First-principles data

At the HSE06+D3 level, C₄H₁₀N₄O₂ in P1̄ (1 GPa) (remark: doubtful: the cells may differ in a second way, such as a distortion that only some of them made, so their differences needn't come from the stated change) shows a theoretical energy band gap of 6.3 eV. According to DFT-PBEsol, MgCd₃TeSe₃ in R3m has a θD from elastic constants of 181.7 K. According to DFT-PBEsol, PdNi₂B in Cmcm (+1% (001) biaxial strain, out-of-plane dimension fixed) has a reflectivity R(λ = 589 nm) of 63.58 %, a refractive index n (λ = 589 nm) of 2.124, an absorption index k at 589 nm of 3.683, a refractive index n (λ = 193 nm) of 1.507 and an absorption index k at 193 nm of 1.781. At the r2SCAN+rVV10 level, CoCu in P3̄m1 (10 GPa) shows a net spin moment of 0.9 Bohr magnetons per atom. According to PET-MAD-S 1.6 (machine-learned potential), Li2RaGeSe4 in I-42m (-2.4% uniaxial strain along [100]) has a volume of 27 Å³ per atom. At the rev-vdW-DF2 level, indium telluride chloride in C2/m shows an enthalpy of formation of -0.7 eV/atom. According to SevenNet-0 (machine-learned potential), Mg₂CdZn₂Se₅ in I4̄m2 has an enthalpy of formation of -0.9 eV/atom. According to optPBE-vdW, CdMnO₃ in I4/mcm (using the CdTiO₃ cell parameters) has an average DOS within approximately ±0.2 eV of the Fermi level of 0.182 states/eV per atom, a spin polarization near EF of 79.32 % and a maximum spin magnetic moment on a single atom of 2.772 Bohr magnetons. According to DFT-r2SCAN, Ru₅Ir in P4/mmm has an average DOS within approximately ±0.2 eV of the Fermi level of 0.966 states/eV per atom. At the DFT (LDA) level, titanium triselenide in Cmcm shows an average DOS within approximately ±0.2 eV of the Fermi level of 0.180 states/eV per atom. At the MACE-MPA-0 (machine-learned potential) level, BaTlO₃ in Pm3̄m shows an isotropic aggregate VP of 3.944 km s⁻¹, a S-wave velocity of the polycrystalline material of 2.078 km s⁻¹ and a θD from elastic constants of 270.8 K. According to DFT-r2SCAN, Ta₃VMn₄Co₈ in Pm3̄m (+1.5% (111) biaxial strain, out-of-plane dimension fixed) has a net spin moment of 1.5 Bohr magnetons per atom. According to PET-OMAD-S (machine-learned potential), SrAl₂ in P6/mmm (using the SrGa₂ cell parameters) has a GH of 32.14 GPa, an aggregate Young's modulus Y (VRH) of 80.54 GPa, a single-crystal elastic constant C11 of 128.9 GPa, a single-crystal elastic constant C12 of 60.26 GPa, a single-crystal elastic constant C13 of 25.44 GPa and a single-crystal elastic constant C33 of 60.40 GPa. According to DFT-PBEsol, CdGePSb in P1 (P1 order with 58% unlike pairs) has an enthalpy of formation of 0.0 eV/atom. At the MACE-MPA-0 (machine-learned potential) level, Hf₂PdN in Cmcm (under uniaxial strain of +3% in the [100] direction, other dimensions fixed) shows an E_strain of 11.01 meV atom⁻¹ and a longitudinal stress in uniaxial tension (+) or compression (−) of 7.626 GPa. At the DFT-PBEsol level, LaZnGe in P6₃/mmc shows an enthalpy of formation of -0.7 eV/atom. At the DFT-r2SCAN level, V₇Cr₆ in R3̄m (+1.5% (0001) biaxial strain) shows an ε⊥ (normal to the (0001) plane) of -1.667 %. According to PBEsol0, Sc₂Al₂GaN₅ in R3̄m has a single-crystal elastic constant C33 of 559.0 GPa, a single-crystal elastic constant C44 of 139.1 GPa, a Poisson's ratio (Voigt–Reuss–Hill average) of 0.237, an isotropic aggregate VP of 9.745 km s⁻¹, a S-wave velocity of the polycrystalline material of 5.721 km s⁻¹ and a θD from elastic constants of 891.5 K. According to DFT (LDA), C₄H₈I₄Sn in P4̄2₁c (+1.5% (110) biaxial strain) has a volume of 17 Å³ per atom. Measurements on unstrained C4H8I4Sn (P-421c) find a volume of 19.25 Å³/atom (298 K, diffraction). At the rev-vdW-DF2 level, AgHS in Aem2 shows a volume of 18 Å³ per atom. According to rev-vdW-DF2, VSCl in C2/m (under uniaxial strain of -1.6% in the [010] direction) (remark: doubtful: the average over energy may be far from the value at the Fermi level itself, and can even change the other way) has an average DOS within approximately ±0.2 eV of the Fermi level of 0.690 states/eV per atom. According to DFT-PBEsol, K₇NaO₄ in Imm2 has a CBM effective mass of 0.36 m0. According to PBEsol+SOC, ScPt₅Sb in P4/mmm has an average DOS within approximately ±0.2 eV of the Fermi level of 0.171 states/eV per atom. At the SOGGA11-X level, Ca4Bi2O in I4/mmm shows a theoretical energy band gap of 2.8 eV. At the r2SCAN+D3(BJ) level, C₈H₇NO₂ in P2₁ (remark: doubtful) shows a CBM effective mass of 4.09 m0. At the TM level, MnFeSe₂ in P4̄m2 (under uniaxial strain of +1.5% in the [001] direction) shows an average DOS within approximately ±0.2 eV of the Fermi level of 0.489 states/eV per atom, a ⟨vF⟩ of 3.473 10⁵ m/s, a spin polarization near EF of 36.50 % and a maximum spin magnetic moment on a single atom of 2.173 Bohr magnetons. According to DFT-r2SCAN, RhAlCu2 in Pmm2 (-1% biaxial strain in the (001) plane) has a lattice parameter a of 2.703 Å, a lattice parameter b of 8.133 Å, a length of lattice vector c of 4.620 Å, a density of 8.401 g/cm3, a mean nearest-neighbour distance of 2.507 Å and a shortest center-to-vertex distance in the Rh coordination polyhedron of 2.529 Å. According to DFT (LDA), Ti6Bi2O in C2/m has an average DOS within approximately ±0.2 eV of the Fermi level of 0.884 states/eV per atom. At the vdW-DF2 level, Nb₇Ni in R3̄m (using the Nb₇Pt cell parameters) shows an average DOS within approximately ±0.4 eV of the Fermi level of 1.040 states/eV per atom. At the DFT-HSE06 level, ScIr₂Cd in Fm3̄m shows an average DOS within approximately ±0.2 eV of the Fermi level of 0.354 states/eV per atom and a ⟨vF⟩ of 8.853 10⁵ m/s. At the PET-OMat-S (machine-learned potential) level, Hf2NiSi2 in C2/m (-1.2% biaxial strain in the (001) plane) shows a volume of 15 Å³ per atom. At the DFT-HSE06 level, Mg₄SSe₃ in Pmm2 shows a lattice parameter a of 4.158 Å, a lattice parameter b of 8.326 Å, a length of lattice vector c of 5.871 Å, a density of 2.992 g/cm3 and a mean nearest-neighbour distance of 2.518 Å.